DFT results

formula	space group	experiment	functional	bulk modulus K [GPa]
sinhalite (MgAlBO<sub>4</sub>)	-	-	r2SCAN+rVV10	184
Ti3CN2	Immm	-	DFT-r2SCAN	286
Ca<sub>3</sub>Si<sub>8</sub>P<sub>14</sub>	P2<sub>1</sub>/c	-	DFT-r2SCAN	55
TiNiP	Pnma	-	DFT-r2SCAN	205
cesium hexafluorozirconate (Cs<sub>2</sub>ZrF<sub>6</sub>)	P-3m1	-	DFT-r2SCAN	25
MoAlGe	Fdd2	-	DFT-r2SCAN	175
magnesium metasilicate (MgSiO<sub>3</sub>)	P-1	MgSiO3 (perovskite, Pnma): bulk modulus = 254 GPa (K' fixed at 4, high-pressure X-ray diffraction)	DFT-r2SCAN	100
Hf2Ni2Si3	Cmcm	-	DFT-r2SCAN	180
chromium(III) fluoride (CrF<sub>3</sub>)	R-3c	bulk modulus = 29.2 GPa (high-pressure neutron powder diffraction)	r2SCAN+U	45
B2 FeCo	Pm-3m	bulk modulus = 188 GPa (300 K)	DFT-PBEsol	219
ScNiSi<sub>3</sub>	Cmmm	-	DFT-r2SCAN	135
antifluorite rubidium monoxide	-	-	DFT-r2SCAN	28
Dy<sub>3</sub>FeSi<sub>2</sub>	Pnma	-	DFT-r2SCAN	72
sillenite Bi<sub>12</sub>GeO<sub>20</sub>	-	bulk modulus = 63 GPa (powder, synchrotron X-ray diffraction under pressure)	DFT-r2SCAN	62
Zn<sub>2</sub>ScSbO<sub>6</sub>	R3	-	DFT-r2SCAN	189
ZrFe<sub>6</sub>Ge<sub>6</sub>	P6/mmm	-	DFT-r2SCAN	144
Ta<sub>5</sub>Mn<sub>3</sub>	P4/mmm	-	DFT-r2SCAN	240
TiMnFe<sub>4</sub>	F-43m	-	DFT-r2SCAN	155
BaNiZn<sub>2</sub>	Cmcm	-	DFT-r2SCAN	50
In<sub>2</sub>SnBi<sub>2</sub>	P-1	-	r2SCAN+rVV10	36
Ca<sub>6</sub>N<sub>3</sub>H<sub>2</sub>Br	P-3m1	-	DFT-r2SCAN	57
CuZn<sub>2</sub>AlSe<sub>4</sub>	I-42m	-	DFT-r2SCAN	68
Hf<sub>3</sub>GaN	Pm-3m	-	DFT-r2SCAN	163
dimagnesium carbide (Mg<sub>2</sub>C)	Fm-3m	bulk modulus = 87 GPa (cubic)	DFT-r2SCAN	98